DFT results

Calculations on PbGeO2 (space group P4/nmm) with rev-vdW-DF2 yield an a-axis lattice constant of 3.804 Å, a lattice parameter c of 9.745 Å, a calculated density of 7.345 g/cc and a mean nearest-neighbor separation of 2.178 Å. With GGA-PBEsol, we obtain for W5GeSi9 (space group Imm2) (under uniaxial strain of -2.4% in the [010] direction) a density of states within about 0.4 eV of the Fermi energy of 0.154 states/eV per atom, an E(ε) − E(0) of 9.666 meV per atom and a uniaxial normal stress (compression negative) of -9.322 GPa. Calculations on Ru2Cl3Br3 (space group Pm) (under biaxial strain of +1% in the (001) plane) with GGA-PBE (remark: doubtful) yield a density of states within about 0.4 eV of the Fermi energy of 0.631 states/eV per atom. Calculations on Cs2Cu2TiSe4 (space group P42/mcm) (at 1.5 gigapascals) with GGA-PBE yield a m_e* of 0.77 m₀. Calculations on VNbCP (space group P-6m2) with MS2 (remark: doubtful: it includes the strain energy of another functional's geometry) yield a ΔE_f of -0.73 eV per atom. Calculations on Ti3Nb (space group Pm-3m) with GGA-PBE yield a ΔE_f of 0.08 eV per atom. Calculations on KLaNb2O6 (space group P4/mmm) (under biaxial strain of +1% in the (100) plane) with MACE-MPA-0 (machine-learned potential) yield a cell volume per atom of 13.7 Å³/atom. Calculations on RbAgIn2Br8 (space group P-1) (at 4 gigapascals) with GGA-PBE yield a m_e* of 0.35 m₀. With PBE0@PBE, we obtain for hexagonal GeSb4Te7 (under biaxial strain of -1% in the (0001) plane) (remark: doubtful: the step to a band edge, which was taken from another method's bands, may not hold here) a theoretical bandgap of 0.79 eV. As measured, GeSb4Te7 (amorphous) has an optical gap of 0.5 eV (film, optical transmission). With GGA-PBEsol, we obtain for InBSeF4 (space group F-43m) an a-axis lattice constant of 7.206 Å, a calculated density of 4.980 g/cc and a mean nearest-neighbor separation of 1.861 Å. With GGA-PBE, we obtain for MgCr2O4 (space group Cmc21) (under uniaxial strain of +1% in the [001] direction, other dimensions fixed) a theoretical minimum direct band gap of 1.555 eV. Experiment gives MgCr2O4 (Fd-3m) a band gap of 3.1 eV (nanostructure). Calculations on TiTaGe2 (space group Pmm2) (under biaxial strain of +2% in the (100) plane) with GGA-PBEsol (remark: doubtful) yield an E(ε) − E(0) of 8.844 meV per atom. Calculations on Pd6Ge2Si (space group P-62m) (+3.6% biaxial strain in (0001), no Poisson relaxation) with GGA-PBE (remark: doubtful) yield an E(ε) − E(0) of 39.36 meV per atom. Calculations on InGaAl2N4 (space group P-42m) (+1.6% uniaxial strain along [001]) with HSE06@PBE yield a theoretical minimum direct band gap of 3.056 eV. With PET-MAD-S 1.6 (machine-learned potential), we obtain for Ga4PAs3 (space group Pmm2) a cell volume per atom of 22.1 Å³/atom. Calculations on Na5AgF6 (space group P2/m) (under uniaxial strain of +2.4% in the [100] direction) with GGA-PBE yield a theoretical bandgap of 2.48 eV. With r2SCAN meta-GGA, we obtain for epsilon-FeSi (+1.6% biaxial strain in (001), no Poisson relaxation) a mean nearest-neighbor separation of 2.275 Å, a minimum first-shell distance around Si of 2.275 Å and a distance from silicon to the furthest atom in its first coordination sphere of 2.775 Å. Calculations on Cu3TeS3Cl (space group R3m) (+3% biaxial strain in (0001), no Poisson relaxation) with WC yield a m_e* of 0.33 m₀. Calculations on C3Si5 (space group Pmm2) with RPBE yield a density of states within about 0.2 eV of the Fermi energy of 0.234 states/eV per atom. Calculations on In3Ga2PAs4 (space group Imm2) with optB88-vdW yield a theoretical bandgap of 0.00 eV. Calculations on Sn2S2SeTe (space group P3m1) (under biaxial strain of -1% in the (0001) plane) with PBE+D3(BJ) yield a cell volume per atom of 24.8 Å³/atom. With GGA-PBEsol, we obtain for CdZnS2 (space group P3m1) (under biaxial strain of -1% in the (0001) plane) a min. optical phonon freq. at Γ (imag. as negative) of 49.99 1/cm. With r2SCAN meta-GGA, we obtain for Na2LiCrO3 (space group P42/mnm) a largest atomic spin magnetic moment of 2.800 μB. With GGA-PBEsol, we obtain for Ca2PbBr6 (space group P-3m1) a harmonic average of the effective mass of holes over crystal directions of 0.917 m₀. With HSE06 hybrid DFT, we obtain for h-BN (space group P63/mmc) a theoretical minimum direct band gap of 4.830 eV. As measured, BN (hexagonal (h-BN), P63/mmc) has a smallest direct gap of 6.4 eV (film, 300 K, photocurrent spectroscopy). With GGA-PBE, we obtain for Cs2CdSnBr5Cl (space group Amm2) a harmonic average of the effective mass of holes over crystal directions of 0.223 m₀. Calculations on a nanosheet of MoCl3 (biaxially strained in plane by +2.4%) with GGA-PBE yield a theoretical minimum direct band gap of 0.214 eV. With GGA-PBEsol, we obtain for ZnHgSSe (space group Pmm2) (+3% biaxial strain in the (001) plane, other dimensions held) an E(ε) − E(0) of 16.05 meV per atom and a ⟨σ_∥⟩ (tension positive) of 3.470 GPa. With HSE06 hybrid DFT, we obtain for ScInAl2O6 (space group P-3m1) (at 3 gigapascals) a theoretical bandgap of 4.74 eV. With PET-OMat-S (machine-learned potential), we obtain for MgZnSi2O6 (space group Cm) (under uniaxial strain of -1% in the [010] direction) an E(ε) − E(0) of 0.956 meV per atom and a uniaxial normal stress (compression negative) of -2.935 GPa. With PBE+D3(BJ), we obtain for FePSe3 (space group R-3) (-1.5% biaxial strain in the (0001) plane) (remark: doubtful) an a-axis lattice constant of 6.067 Å, a lattice parameter c of 17.52 Å, a calculated density of 5.774 g/cc, a mean nearest-neighbor separation of 2.290 Å, a minimum first-shell distance around Fe of 2.374 Å and a distance from iron to the furthest atom in its first coordination sphere of 2.391 Å. Calculations on SnSi5 (space group Imm2) with GFN1-xTB (tight binding) yield a cell volume per atom of 23.3 Å³/atom.